Computed values

PET-MAD-S 1.6 (machine-learned potential) gives trigonal HgZn₂SeTe₂ (P3m1) a volume per atom of 28.7 Å3/atom.

DFT-r2SCAN predicts that hexagonal HfPdGa (P6̄m2) has a volume per atom of 16.9 Å3/atom. Experimentally, HfPdGa (P-62c) has a volume of 16.99 Å³/atom (293 K, diffraction).

DFT-r2SCAN predicts that monoclinic LuGaNb₂O₈ (Cm) has a volume per atom of 13.6 Å3/atom.

HISS gives zircon-type ScVO₄ (I4₁/amd) (at a pressure of 8 GPa) a volume per atom of 11.1 Å3/atom. Experiment gives ScVO4 (I41/amd) at ambient pressure a volume of 11.72 Å³/atom (diffraction).

DFT-PBEsol predicts that rhombohedral Lu₂C₃N₆ (R3̄c) has a volume per atom of 15.1 Å3/atom. Experiment gives Lu2C3N6 (R-3c) a volume of 15.13 Å³/atom (293 K, diffraction).

PET-OMat-S (machine-learned potential) gives half-Heusler TiPtGe (F4̄3m) (uniaxial [001] strain of +1%) a volume per atom of 17.9 Å3/atom.

DFT-r2SCAN gives rhombohedral Zn₃MoO₆ (R3) ((0001) in-plane biaxial strain of -2%) a volume per atom of 10.5 Å3/atom.

OFR2 gives rhombohedral MgHg₄Se₂Te₃ (R3m) a volume per atom of 32.1 Å3/atom.

DFT-PBEsol predicts that BeZn4Se2Te3 (Cm) (at 1 GPa) has a volume per atom of 24.0 Å3/atom.

HSEsol predicts that Pb2SeTe (R-3m) has a volume per atom of 30.7 Å3/atom.

DFT (LDA) gives hexagonal PtS₂ (P6₃mc) a volume per atom of 18.2 Å3/atom. In the lab, PtS2 (P-3m1) shows a volume of 18.26 Å³/atom (diffraction).

HISS+SOC gives trigonal Sn₆SiC (P3m1) a volume per atom of 27.5 Å3/atom.

DFT-PBEsol gives rhombohedral ordered ZnS₀.₂Se₀.₈ (R3m) ((112̄0) in-plane biaxial strain of -2.4%) a volume per atom of 21.1 Å3/atom.

DFT-r2SCAN predicts that tetragonal ordered Hf₀.₅Zr₀.₅O₂ (I4̄m2) ((001) in-plane biaxial strain of -0.75%) has a volume per atom of 14.0 Å3/atom.

DFT-r2SCAN predicts that tetragonal WRu₂Ni (I4/mmm) has a volume per atom of 13.4 Å3/atom.

DFT-r2SCAN predicts that monoclinic Y₂Sc₃N₅ (C2/m) has a volume per atom of 12.7 Å3/atom.